At the PET-MAD-S 1.6 (machine-learned potential) level, STeZn2 [R3m, rhombohedral] shows a volume per atom of 23.9 Å3/atom.

According to BLYP, BaPtSnZn2 [I4mm, tetragonal] has a volume per atom of 25.8 Å3/atom.

According to N12, CuAlI4 [I-4] (remark: doubtful: it relaxed to a cell whose proportions differ from the given one's by over 8%) has a volume per atom of 40.6 Å3/atom.

According to DFT-HSE06, Y2ZnGeO6 [R-3] has a volume per atom of 11.2 Å3/atom.

At the BEEF-vdW level, IrRu [Pmmn, orthorhombic] shows a volume per atom of 14.3 Å3/atom.

At the PET-OMat-S+D3(BJ) (machine-learned potential) level, CH4 [I-43m, cubic] (at 1 GPa) shows a volume per atom of 8.1 Å3/atom.

At the OFR2 level, AgNiSc2 [Fm-3m, cubic] shows a volume per atom of 17.5 Å3/atom.

At the SG4 level, CuInMgPt [F-43m, cubic] shows a volume per atom of 16.0 Å3/atom.

At the PBEsol+D4 level, CsHNaP [P3m1, trigonal] (at 1 GPa) shows a volume per atom of 24.2 Å3/atom.

At the MACE-MPA-0 (machine-learned potential) level, D022 Pt3V (under biaxial strain of +1% in the (100) plane) shows a volume per atom of 15.1 Å3/atom. As measured, unstrained Pt3V (I4/mmm) has a volume of 14.58 Å³/atom (diffraction).

According to PET-OMAD-S (machine-learned potential), Al3InMg2Se8 [R-3m, rhombohedral] has a volume per atom of 22.9 Å3/atom.

According to DFT-PBEsol, ErIrSi3 [I4mm, tetragonal] has a volume per atom of 16.7 Å3/atom.

At the DFT-r2SCAN level, Cd2Hg2Mg2S3Te3 [C2, monoclinic] shows a volume per atom of 29.3 Å3/atom.

According to DFT-PBEsol, Ir5Ni [P4/mmm] has a volume per atom of 13.5 Å3/atom.

According to rVV10, Ge2S3Se [P1] (remark: doubtful: it relaxed to a cell whose proportions differ from the given one's by over 8%) has a volume per atom of 27.0 Å3/atom.

According to DFT-HSE06, BeCu2GeTe4 [I-42m, tetragonal] has a volume per atom of 25.8 Å3/atom.